DFT results

- Ba2HfS2Se2 (I4/mmm): BEEF-vdW (remark: doubtful: it includes the strain energy of another functional's geometry) formation energy from the elements -1.98 eV atom⁻¹
- Pd-Ga-Al compound Pd6Ga8Al (R-3), neutral Pd-site vacancy, 30-atom cell, μ_i = μ_i(pure element): r2SCAN E_f 1.86 eV
- V-Fe-Pt compound VFe4Pt5 (P4/mmm): PBEsol near-Fermi-level density of states (DOS, window half-width ≈ 0.2 eV) 0.687 states/eV per atom, spin polarisation near the Fermi level -13.90 %, VRH shear modulus G 117.5 GPa, Young's modulus E in the Hill approximation 302.3 GPa, elastic stiffness c11 454.2 GPa, elastic stiffness c12 84.61 GPa
- V-Au compound V2Au (C2/m): MACE-MPA-0 (machine-learned potential) minimum optical phonon frequency ω_min at the Γ point (imaginary modes negative) 75.65 cm⁻¹
- cesium rubidium palladium selenide CsRbPdSe2 (Imm2), neutral O in an interstitial position, 35-atom cell, μ_i = μ_i(pure element): r2SCAN E_f -1.10 eV
- scandium aluminum indium selenide Sc2AlInSe6 (Cm): HSE06+D3 (remark: doubtful: the cell and its end members may not have kept one structure) mixing enthalpy with respect to Cmc21 ScInSe3 and Cmc21 ScAlSe3 5.952 meV/atom
- MnFe2Si (Fm-3m), As substituting for Fe, 1 in 16: PET-OMat-S (machine-learned potential) substitution energy E_sub 2.42 eV
- zinc titanium oxide Zn2TiO4 (P4_322): HSE06 a 6.005 angstrom, unit-cell parameter c 8.399 angstrom [experiment: a = 6.007, c = 8.415 Å (powder XRD)]